r2SCAN gives the (331) surface of MgRh2Ga in Fm-3m a work function of 4.20 eV. Experiment gives VB2 (P6/mmm) a band gap of 0 eV (a metal, no gap). revTPSS predicts that hexagonal vanadium diboride has a calculated band gap of 0.00 eV. r2SCAN predicts that Be2BO2(BO3) in Ima2 has a net moment of 0.00 μB/atom. HSE06 predicts that Ga4(P2O7)3 in P21212 has an energy of formation of -2.19 eV/atom. the study of adsorption in HSE06+D4 (starting from r2SCAN's structures) gives the (01-13) surface of Al2Ti3N4 in P-3m1 an adsorption energy of Cl by HSE06+D4 of -2.06 eV, an adsorption energy of OH by HSE06+D4 of -1.40 eV and an adsorption energy of Cl less that of OH by HSE06+D4 of -0.66 eV. When Cu2ZnGeS4 (I-4) is measured, the band gap is 2.11 eV (10 K, optical transmission) and the optical gap is 1.85 eV (kesterite, powder, 298 K, direct-transition Tauc plot, synthesized with 5% sulfur excess, diffuse reflectance). When Cu2ZnGeS4 (orthorhombic, Pmn21) is measured, the density is 4.35 g/cm³. r2SCANh gives kesterite-type copper zinc germanium sulfide a calculated least direct gap of 1.82 eV, a calculated band gap with spin-orbit coupling of 1.81 eV, a density of 4.41 g/cm³ and an energy above competing phases of -16 meV/atom. r2SCAN predicts that the (131) surface of FePd5 in Cmmm has a work function of 4.97 eV. r2SCAN predicts that the (0001) surface of CaY3CuAu3GaSi3 in P63/mmc has a surface energy of 1.40 J/m2. r2SCAN+rVV10 gives MoSeCl in F-43m a shear modulus of 42 GPa and a Young's modulus of 104 GPa. HSE06 predicts that Rb2NaGdH6 in Fm-3m has a calculated least direct gap of 3.84 eV and a calculated band gap with spin-orbit coupling of 3.46 eV. r2SCAN gives Zr4SnTa2O14 in C2/c a shear modulus of 78 GPa and a Young's modulus of 200 GPa. r2SCAN gives Lu2Cu3O7 in Pnnm a density of 7.78 g/cm³, an energy above competing phases of 88 meV/atom, a cohesive energy of 5.32 eV/atom and a states at Fermi level of 0.18 per eV per atom.